Simulation summary

According to AM05, Co$_2$Al$_5$ (space group No. 194) has a spin moment at the Co site of 0.00 μ_B.

According to PBEsol, dicobalt boride (space group No. 140) has a spin moment at the Co site of 0.94 μ_B. Measurements on Co2B (I4/mcm) find an ordered moment of 0.76 μB (tetragonal I4/mcm, for Co, magnetization).

According to HSE06, cobalt titanate (space group No. 148) has a spin moment at the Co site of 2.60 μ_B. When it is measured, the ordered moment is 3.08 μB (ilmenite, for Co, 1.5 K, neutron powder diffraction).

At the RPBE level, garnet-type Co$_3$Al$_2$Si$_3$O$_{12}$ shows a spin moment at the Co site of 2.58 μ_B.

According to PBE+U, cubic CoSe2 (space group Pa-3) has a spin moment at the Co site of 1.32 μ_B.

According to BEEF-vdW, cobalt monoboride (space group No. 62) has a spin moment at the Co site of 0.00 μ_B.

At the r2SCAN+D4 level, LuCoC$_2$ (space group No. 38) shows a spin moment at the Co site of 0.00 μ_B.

At the r2SCAN0 level, YCo3B2 (space group P6/mmm) shows a spin moment at the Co site of 1.64 μ_B.

At the PBE+U level, calcite-type cobalt carbonate shows a spin moment at the Co site of 2.61 μ_B.

According to PBEsol, Na7Co2O6 (space group C2/c) has a spin moment at the Co site of 2.33 μ_B.